First-principles data

trigonal RhIr2 (space group P-3m1, No. 164) | r2SCAN+rVV10 | density of electronic states g(E) within roughly 0.2 eV on either side of the Fermi level: 0.938 states/eV per atom | Fermi-surface average of v_F: 6.557 10⁵ m/s
tetragonal Lu2TiNbGe2 (space group P-4m2, No. 115) | HSE06 (remark: without LO-TO splitting) | highest phonon wavenumber at q = 0 (without LO–TO splitting): 289 cm-1
orthorhombic SiSSe (space group Cmmm, No. 65) | r2SCAN+D3(BJ) | V/N: 24.7 Å3/atom
orthorhombic RbCu2VS4 (space group Ama2, No. 40), applied [100]–[010] shear of +6.75% | HSE06 | computed E_g (direct): 2.265 eV | total energy per atom referenced to zero strain: 2.057 meV/atom | shear component of the stress tensor: 0.422 GPa [lab value: unstrained RbCu2VS4 (Ama2): band gap = 1.45 eV (optical measurement)]